formula	symmetry	system	method	remark	IP [eV]	measured
gallium aluminum arsenide (Ga2AlAs3)	I-4m2, tetragonal	(100) slab, d_slab = 4.1 Å	LDA	-	5.41	-
ordered W0.5Mo0.5Se2	Pmma, orthorhombic	2D sheet, 2-layer slab	rVV10	-	5.19	-
(001) ordered Sn0.5Ge0.5O2 surface	P21/c, monoclinic	d_slab = 4.9 Å	PBE+D3(BJ)	-	7.34	-
zinc-blende AlP	F-43m	(110) surface, 7.7 Å film	LDA	-	5.83	-
TiSn2S6	C2/m	sheet, 2 layers	r2SCAN	-	6.71	-
(111) cubic PtK2Br6 surface	Fm-3m, cubic	d_slab = 11.5 Å	LDA	-	6.30	-
(11-20) wurtzite GaAs surface	P63mc, hexagonal	d_slab = 8.0 Å	HSE06@PBE	-	5.53	GaAs (F-43m): ionisation energy = 5.56 eV
Bi2Te2S	R-3m, rhombohedral	2D sheet, 3-layer slab	LDA	-	5.23	-
SiSn	P63mc	(10-10) surface, 7.3 Å film, hydrogen-capped	PBE	-	4.59	-
GeSb2SeTe3	R3m, rhombohedral	2D sheet, 1 layer thick	WC	doubtful	4.64	-
(11-20) ordered Sn0.75Ge0.25 surface	P3m1, trigonal	film thickness: 4.5 Å, termination: H	LDA	-	5.46	-
MoW2S3Se3	Cm, monoclinic	2D sheet, 2-layer slab	HSE06@PBE	doubtful	5.07	-
LiBO2	P21/c	(010) surface, 10.9 Å film	PBEsol	-	6.44	-
SiO2	-	(0001) thin film, thickness ~9 Å, Se replacing the outermost O atoms	PBE	-	6.41	-
In6TeS5	-	2D sheet	PBEsol	doubtful	6.31	-
Mg3ZnO4	P3m1	(11-20) surface, 8.0 Å film	TPSS	-	5.23	-
alpha-GeS	-	2D sheet, 3-layer slab	HSE06	-	5.30	GeS (orthorhombic (GeS-type, Pnma)): ionisation energy = 5.7 eV (photoemission)
rock-salt NaBr	Fm-3m	(110) surface, 6.3 Å film	HSE06	-	6.61	-
altaite (PbTe)	-	(001) slab, d_slab = 12.9 Å	rev-vdW-DF2	-	4.73	PbTe (Fm-3m): ionisation energy = 5 eV (photoemission threshold)
(10-10) ordered Ge0.75Si0.25 surface	P63mc, hexagonal	film thickness: 3.4 Å, termination: H	HSE06@PBE	-	5.27	-
(100) tetragonal WMgSr2O6 surface	-	d_slab = 11.0 Å	PBEsol	-	5.44	-
(11-20) ordered Ge0.5Sn0.5S0.5Se0.5 surface	R3m, rhombohedral	d_slab = 8.0 Å	PBEsol	-	4.73	-
(11-20) NbYN2S surface	P-6m2, hexagonal	d_slab = 5.5 Å	HSE06@PBE	-	5.98	-
In6Ga2Se6TeS	-	sheet	revTPSS	doubtful	5.84	-
(11-20) ordered Mg0.5Cd0.5Se0.75Te0.25 surface	P3m1, trigonal	d_slab = 11.0 Å	HSE06@PBE	-	6.28	-
(110) ordered Sc0.5In0.5N surface	P4/mmm, tetragonal	d_slab = 4.5 Å	r2SCAN+rVV10	-	3.88	-
(100) ordered Sn0.5Si0.5O2 surface	P-421m, tetragonal	d_slab = 6.8 Å	PBEsol+D3(BJ)	-	7.64	-
TiO2	-	(100) film, about 14 Å thick	PBE	-	7.56	-
Sb2SeTe2	R3m, rhombohedral	2D sheet, 1 layer thick	PBE+D3(BJ)	doubtful	5.41	-
CaLiAs	P-62m	(10-10) surface, 12.4 Å film	r2SCAN	-	3.05	-
gallium oxide (Ga2O3)	-	(100) thin film, thickness ~12 Å, Al replacing the outermost Ga atoms	PBEsol	-	6.78	-
(100) Si2CN4 surface	Aea2, orthorhombic	d_slab = 13.8 Å	PBE+D3	-	6.77	-